3C-silicon carbide (F-43m), B-for-C substitution, site fraction 1/16 by HSE06+D3(BJ) => calculated maximum bandgap in the neighbourhood of the Fermi energy 1.617 eV, calculated E_LUMO − E_HOMO 0.000 eV, total magnetization of the cell 1 Bohr magnetons, maximum local spin moment 0.154 Bohr magnetons; vs expt.: undoped SiC (3C, F-43m): band gap = 2.2 eV (bulk)
trigonal AlSc2N3 (P-3m1) by DFT-PBE => calculated maximum bandgap in the neighbourhood of the Fermi energy 0.373 eV, calculated E_LUMO − E_HOMO 0.373 eV
monoclinic ordered Mg0.25Zn0.75O (Pm) by PBE0@PBE => calculated maximum bandgap in the neighbourhood of the Fermi energy 3.871 eV, calculated E_LUMO − E_HOMO 3.871 eV; vs expt.: Mg0.25Zn0.75O (alloy, wurtzite, P63mc): band gap = 3.8 eV (film, 300 K, optical absorption)
tetragonal GaAl6BP8 (I-4m2) by r2SCAN+D4 => calculated maximum bandgap in the neighbourhood of the Fermi energy 1.351 eV, calculated E_LUMO − E_HOMO 1.351 eV
rhombohedral TaLi2SbO6 (R3), neutral Sb monovacancy, periodic cell with 40 atoms by DFT (r2SCAN) => calculated maximum bandgap in the neighbourhood of the Fermi energy 1.786 eV, calculated E_LUMO − E_HOMO 0.000 eV
rhombohedral AlGaIn2O6 (R3), neutral Ga monovacancy, periodic cell with 40 atoms by DFT-PBE => calculated maximum bandgap in the neighbourhood of the Fermi energy 1.888 eV, calculated E_LUMO − E_HOMO 0.000 eV
monoclinic SnSi5Ge6 (Pm), Ga-for-Si substitution (site 4 of 5), site fraction 1/10 by DFT (r2SCAN) => calculated maximum bandgap in the neighbourhood of the Fermi energy 0.471 eV, calculated E_LUMO − E_HOMO 0.000 eV
tetragonal MnS (manganese sulfide) (I-4m2), neutral N interstitial defect, periodic cell with 32 atoms by hybrid DFT (HSE06) (remark: doubtful) => calculated maximum bandgap in the neighbourhood of the Fermi energy 0.833 eV
MgTa2O6 (P42/mnm) by SCAN => calculated maximum bandgap in the neighbourhood of the Fermi energy 3.304 eV, calculated E_LUMO − E_HOMO 3.304 eV; vs expt.: band gap = 4.28 eV (absorption edge in optical transmission)
tetragonal AgKLi2F4 (I-4), Mg-for-K substitution, site fraction 1/4 by DFT-PBE => calculated maximum bandgap in the neighbourhood of the Fermi energy 2.406 eV, calculated E_LUMO − E_HOMO 0.000 eV
dolomite-type SrB2SnO6, Bi-for-Sn substitution, site fraction 1/4 by vdW-DF-cx => calculated maximum bandgap in the neighbourhood of the Fermi energy 2.724 eV, calculated E_LUMO − E_HOMO 0.119 eV
monoclinic ordered Zr0.25Ti0.75O2 (Cm), neutral O interstitial, periodic cell with 36 atoms by hybrid DFT (HSE06) => calculated maximum bandgap in the neighbourhood of the Fermi energy 3.850 eV, calculated E_LUMO − E_HOMO 3.850 eV
Cs3SbAsI9 (P3m1), neutral H interstitial, 28-atom cell by DFT (r2SCAN) => calculated maximum bandgap in the neighbourhood of the Fermi energy 0.839 eV, calculated E_LUMO − E_HOMO 0.000 eV
monoclinic InSc5N6 (P2/m) by mBJ => calculated maximum bandgap in the neighbourhood of the Fermi energy 1.490 eV, calculated E_LUMO − E_HOMO 1.490 eV
Mg2CdZn3O6 (R3), neutral Mg interstitial, 24-atom cell by DFT (r2SCAN) => calculated maximum bandgap in the neighbourhood of the Fermi energy 1.220 eV, calculated E_LUMO − E_HOMO 0.222 eV
tetragonal SnCs2BrI5 (I4mm), neutral Cs monovacancy, periodic cell with 36 atoms by AM05 => calculated maximum bandgap in the neighbourhood of the Fermi energy 0.338 eV, calculated E_LUMO − E_HOMO 0.000 eV; vs expt.: SnCs2BrI5 (alloy, Fm-3m): band gap = 1.38 eV (film, optical absorption edge)
trigonal Al6PN2As3 (P31m) by hybrid DFT (HSE06) => calculated maximum bandgap in the neighbourhood of the Fermi energy 0.618 eV, calculated E_LUMO − E_HOMO 0.618 eV
CoSbS (P213) by DFT-PBEsol => calculated maximum bandgap in the neighbourhood of the Fermi energy 0.500 eV, calculated E_LUMO − E_HOMO 0.500 eV; vs expt.: CoSbS (Pbca): optical gap = 0.62 eV (roughly, below 200 K, by extrapolating the optical absorption edge, on a single crystal)
rhombohedral Be2KBO3F2 (R32) by HSE06@PBE => calculated maximum bandgap in the neighbourhood of the Fermi energy 8.117 eV, calculated E_LUMO − E_HOMO 8.117 eV; vs expt.: optical gap = 9.7 eV (7 K, lowest)
trigonal ordered In0.25Ga0.75As (P3m1), P-for-As substitution (site 7 of 8), site fraction 1/24 by HSEsol => calculated maximum bandgap in the neighbourhood of the Fermi energy 0.638 eV, calculated E_LUMO − E_HOMO 0.638 eV; vs expt.: In0.25Ga0.75As (alloy, F-43m): band gap = 1.18 eV (film, strained on GaAs, optical measurement)
Ga2In4Se5S, neutral antisite Ga on the In sublattice (site 2 of 4) in a sheet, periodic cell with 36 atoms by HSE06@PBE => calculated maximum bandgap in the neighbourhood of the Fermi energy 2.473 eV, calculated E_LUMO − E_HOMO 2.473 eV
Mg2SnSiN4 (I-4) by hybrid DFT (HSE06) => calculated maximum bandgap in the neighbourhood of the Fermi energy 3.585 eV, calculated E_LUMO − E_HOMO 3.585 eV
monoclinic Al4GaAs3Sb2 (Cm), neutral Al interstitial, periodic cell with 30 atoms by mBJ => calculated maximum bandgap in the neighbourhood of the Fermi energy 0.514 eV, calculated E_LUMO − E_HOMO 0.000 eV
hexagonal CsLiSO4 (cesium lithium sulfate) (P63), neutral S monovacancy, periodic cell with 28 atoms by PBE0@PBE (remark: doubtful) => calculated maximum bandgap in the neighbourhood of the Fermi energy 3.590 eV